DFT results

1. trigonal WMoSe₂Te₂ (space group P3m1): PBEsol0 calculated largest eigenvalue gap in the neighborhood of the Fermi level 1.678 eV, calculated E_LUMO − E_HOMO 1.678 eV
2. monoclinic Co₂Ni₃Cu (space group Cm): DFT (PBEsol) magnetic moment per atom 0.89 μB/atom
3. BiSb3Te6 (space group Pm), sheet, 1 layer: r²SCAN+rVV10 calculated direct band gap 1.057 eV [experiment: bulk BiSb3Te6 (alloy, R-3m): band gap 0.17 eV (FTIR absorption edge)]
4. monoclinic BeZnCdTe₃ (space group Cc): DFT (PBEsol) static dielectric constant ε_0 10.9
5. rutile-type manganese difluoride(001) slab, slab thickness = 5.0 Å: WC (remark: not the ground state; doubtful: it includes the strain energy of another functional's geometry) E_surf 0.59 J/m²
6. tetragonal Sr₁₆H₁₆Br₁₅Cl (space group I4mm): DFT (PBE) calculated largest eigenvalue gap in the neighborhood of the Fermi level 3.853 eV, calculated E_LUMO − E_HOMO 3.853 eV
7. zinc-blende indium bismuthide, Cd on the In site (CdIn), 1 out of 16: DFT (PBEsol) (remark: doubtful) ΔE_sub 0.16 eV
8. Sc₃In, (111) film, around 8 Å in thickness: DFT (PBE) E_vac − E_F 3.25 eV